With HSE06, we obtain for orthorhombic Ti6Mn3TlSn2 (Cmmm, No. 65) a formation energy per atom of 0.2 eV per atom.
With LDA, we obtain for WC-type ZrTe a volume of 23 A^3/atom. As measured, it has a volume of 23.63 Å³/atom (diffraction).
Calculations on PbB2ZrS6 (R-3) with r2SCAN yield an average electron effective mass of 0.48 m0.
Calculations on cubic MgAgPdZn (F-43m, No. 216) with r2SCAN-L yield a volume of 16 A^3/atom.